Simulation summary

According to PBEsol+U, Zn2SSe in R3m has a theoretical VBM–CBM gap of 1.77 eV.
At the PBE level, cubic perovskite CaSnO3 in Pm-3m shows a lowest q = 0 optical phonon frequency ν_opt (minus sign if imaginary) of -138.9 cm^-1.
At the PBE+D3(BJ) level, Ga2SeS in No. 187 shows a directionally averaged hole effective mass (harmonic mean) of 0.295 mₑ.
At the r2SCAN level, Hf3Ge3Si6N16 in No. 1 shows a ρ of 5.534 g/cm³, an average nearest-neighbor distance of 1.768 Å, a unit-cell edge length a of 6.044 Å, a unit cell dimension b of 8.060 Å, a c-axis lattice parameter of 8.123 Å and an average distance from the Hf site to its 4 nearest neighbors of 2.021 Å.
According to rev-vdW-DF2, WO2Br2 in Pmma (+1% uniaxial strain along [100]) has a mean atomic volume of 25.2 Å^3/atom.
According to PBE, hexagonal MgB2 has a DOS within ~0.2 eV of E_F of 0.234 states/eV per atom, a mean Fermi speed of 8.316 10⁵ m/s, a Drude plasma energy ħω_p averaged over directions of 7.013 eV, a free-carrier plasma energy in the ab plane of 7.165 eV, a c-axis Drude plasma frequency of 6.699 eV and a (ρλ)_avg over directions of 9.141 10⁻¹⁶ Ω m². When it is measured, the plasma energy is 6.3 eV (in the basal plane, 295 K, ellipsometry and reflectivity) and the plasma energy is 6.3 eV (roughly, along c, from the spectral weight below 1.7 eV, at room temperature, by ellipsometry and reflectivity, on a single crystal).
At the PET-OMat-S (machine-learned potential) level, Ir6GeAs in No. 166 shows a lowest q = 0 optical phonon frequency ν_opt (minus sign if imaginary) of -35.29 cm^-1.
At the MS2 level, Cd5SSe2Te2 in No. 44 shows an effective mass of electrons of 0.09 mₑ.
At the PBE level, Sc3In2N5 in No. 12 (uniaxially strained by -2.25% along [001], zero transverse strain) shows an E_strained − E_unstrained of 7.517 meV per atom and a stress along the uniaxial loading direction (positive for tension) of -8.583 GPa.
According to PBE+D3(BJ), AgBiO2 in No. 166 (biaxial ε_∥ = +1%, (0001) plane) has an E_strained − E_unstrained of 1.179 meV per atom and a mean in-plane stress (negative in compression) of 1.001 GPa.
At the PET-OMat-S (machine-learned potential) level, PbSiGe2 in No. 156 shows a K_0 of 47 GPa.
According to PBEsol, LiBi in No. 123 has an in-plane ρλ product of 8.308 10⁻¹⁶ Ω m² and a c-axis resistivity–mean free path product of 14.89 10⁻¹⁶ Ω m².
At the PBE level, Zr2NbCo in No. 121 shows a largest local magnetic moment (spin contribution) of 0.000 μ_B.
According to MACE-MPA-0 (machine-learned potential), SrBaHfTiO6 in No. 123 has an E_form of -3.38 eV/atom.
At the PBEsol level, LiGaS2 in No. 156 (remark: doubtful) shows an average nearest-neighbor distance of 2.243 Å.
At the MACE-MPA-0 (machine-learned potential) level, Hg3P2 in No. 206 (remark: without LO-TO splitting) shows an ω_max(Γ) of 280 cm^-1.